Computed values

According to GGA-PBEsol, cubic lithium aluminum cobalt selenide LiAlCo4Se8 (F-43m, cubic) has a νH of 0.314, a vL (polycrystal) of 4.744 km/s, a transverse acoustic velocity vT in polycrystalline form of 2.471 km/s and a Debye temperature from elastic constants of 313.1 K.
According to GGA-PBEsol, orthorhombic lead mercury zinc telluride PbHg2ZnTe4 (Pmm2, orthorhombic) has an a-axis lattice constant of 4.531 Å, a unit cell dimension b of 9.727 Å, a c-axis length of 6.400 Å, a calculated density of 6.971 g/cc and an average nearest-neighbor distance of 2.760 Å.
According to GW (G0W0@PBEsol), tetragonal lithium tantalum niobium oxide Li2TaNbO6 (P4mm, tetragonal) has a calculated Eg (direct) of 4.421 eV.
According to mBJ, hexagonal La2O3 (P-3m1) has a calculated Eg (direct) of 4.778 eV. In the lab, La2O3 (C-form, Ia-3) shows an optical gap of 5.6 eV (film, onset of strong absorption, UV absorption edge).
At the GGA-PBEsol level, monoclinic zirconium titanium chromium carbide ZrTi2CrC4 (C2/m, monoclinic) shows a formation enthalpy of -0.57 eV/atom.
At the r²SCAN level, hexagonal K-Au-In compound KAu4In6 (P-6m2, hexagonal) shows an a-axis lattice constant of 8.212 Å, a c-axis length of 4.389 Å, a calculated density of 9.821 g/cc and an average nearest-neighbor distance of 2.909 Å. Experimentally, KAu4In6 (P-6m2) has a = 8.058 Å (293 K, X-ray diffraction).
According to rev-vdW-DF2, hexagonal tungsten aluminum carbide W4AlC3 (P63/mmc, hexagonal) (remark: doubtful: it includes the strain energy of another functional's geometry) has a formation enthalpy of 0.13 eV/atom.
According to GGA-PBEsol, cubic Rb2TlSbCl6 (Fm-3m, cubic) has a formation enthalpy of -1.37 eV/atom.
At the SevenNet-l3i5 (machine-learned potential) level, trigonal magnesium mercury selenide MgHgSe2 (P3m1, trigonal) (-1.5% uniaxial strain along [1-100]) shows a frequency of the lowest Γ-point optical mode (negative values denote imaginary frequencies) of 38.22 1/cm.
At the GGA-PBEsol level, tetragonal manganese gold aluminum carbide Mn6AuAlC2 (P4/mmm, tetragonal) (on the lattice of Mn6CuAlC2) shows a calculated energy band gap of 0.00 eV.
According to GGA-PBE, cubic Ni-Pt compound Ni3Pt (Fm-3m, cubic) has a density of electronic states g(E) within roughly 0.2 eV on either side of the Fermi level of 1.662 states/eV per atom, a mean Fermi velocity ⟨vF⟩ of 2.310 10⁵ m/s, a spin polarization near the Fermi level of -49.79 % and a largest atomic spin magnetic moment of 0.634 μ_B.
According to r²SCAN, monoclinic indium gallium aluminum nitride In2Ga3Al3N8 (Pm, monoclinic) (-1% biaxial strain in the (001) plane) has a me* of 0.22 m0.
At the GGA-PBEsol level, orthorhombic distrontium ruthenate (Fmmm, orthorhombic) (remark: doubtful: it relaxed to a cell whose proportions differ from the given one's by over 8%) shows a density of electronic states g(E) within roughly 0.4 eV on either side of the Fermi level of 0.459 states/eV per atom.
At the PET-MAD-S 1.6 (machine-learned potential) level, orthorhombic niobium zirconium titanium silicide NbZrTi2Si8 (Amm2, orthorhombic) shows a mean atomic volume of 14.9 Å^3/atom.
At the GGA-PBEsol level, trigonal Ag-Cu-In compound Ag2CuIn (P3m1, trigonal) shows a density of electronic states g(E) within roughly 0.4 eV on either side of the Fermi level of 0.300 states/eV per atom.
At the GGA-PBEsol level, monoclinic bismuth niobium telluride BiNbTe5 (Pm, monoclinic) (remark: doubtful) shows a me* of 1.96 m0.
At the GGA-PBE level, orthorhombic Fe4Ti4Ge5Sn2 (Fmm2, orthorhombic) shows an a-axis lattice constant of 5.099 Å, a unit cell dimension b of 19.11 Å and a c-axis length of 19.09 Å.
At the r²SCAN level, GaInO3 (R-3c) shows a formation enthalpy of -1.85 eV/atom.
According to LDA, zinc-blende SiGe (+1% uniaxial strain along [111]) has a mean atomic volume of 20.7 Å^3/atom.
At the PET-OMat-S (machine-learned potential) level, L12 ScAl3 (Pm-3m) (-1.5% biaxial strain in the (001) plane) shows a strain-induced change in total energy of 4.845 meV per atom and a mean biaxial stress (tension positive) of -3.106 GPa.
According to PET-MAD-S 1.6 (machine-learned potential), ScBN2 (P3m1) has a frequency of the lowest Γ-point optical mode (negative values denote imaginary frequencies) of -170.9 1/cm.
At the GGA-PBEsol level, HfTi3O8 (C2/m) (-2% biaxial strain in the (100) plane) shows a mean atomic volume of 10.7 Å^3/atom.
According to r²SCAN, monoclinic scandium gallium aluminum nitride ScGaAl2N4 (Pm, monoclinic) (+1.5% biaxial strain in the (010) plane) has a me* of 0.32 m0.
At the GGA-PBEsol level, cubic lead lanthanum niobium oxide Pb2LaNbO6 (Fm-3m, cubic) shows a mean atomic volume of 15.8 Å^3/atom.
According to GGA-PBEsol, trigonal barium hafnium titanium selenide Ba2HfTiSe6 (P-3m1, trigonal) (+2% uniaxial strain along [0001]) has a density of electronic states g(E) within roughly 0.2 eV on either side of the Fermi level of 0.270 states/eV per atom, a strain-induced change in total energy of 2.679 meV per atom and a uniaxial tensile stress (negative in compression) of 1.736 GPa.
According to PBE+D3(BJ), hexagonal AlB3N4 (P-6m2, hexagonal) (at 1 GPa) has an a-axis lattice constant of 2.706 Å, a calculated density of 2.322 g/cc, an average nearest-neighbor distance of 1.563 Å, a shortest Al–X distance (X in the first shell) of 1.563 Å and a distance from Al to its farthest first-shell neighbor of 1.563 Å.
According to GGA-PBE, tetragonal Mn2Sb (P4/nmm) has a magnetization M of 0.00 μB per atom. When it is measured, the saturation moment per atom is 0.553 μB (polycrystal, SQUID magnetometry).
According to rigid-ion Morse (force field), tetragonal barium zirconium titanium oxide Ba3ZrTi2O9 (P4mm, tetragonal) (-1% biaxial strain in the (001) plane) (remark: doubtful) has a mean atomic volume of 13.4 Å^3/atom.
At the MS2 level, H12CuSnN2O6 (P-1) (-1.5% biaxial strain in the (100) plane) shows a calculated energy band gap of 2.00 eV.
At the PBE+D3(BJ) level, tetragonal Sb2Sr2CaCu2O8 (I4/mmm, tetragonal) (remark: without LO-TO splitting) shows a highest-frequency Γ mode without LO–TO splitting of 720 1/cm.
According to PBE+D3, monoclinic beryllium cadmium zinc selenide BeCd2ZnSe4 (Pm, monoclinic) (-0.75% biaxial strain in the (100) plane) has a mh* (harmonic average over directions) of 0.278 m0.
According to rigid-ion Morse (force field), BaSr2Sn3O9 (P4/mmm) (+0.8% uniaxial strain along [110]) has a mean atomic volume of 13.7 Å^3/atom.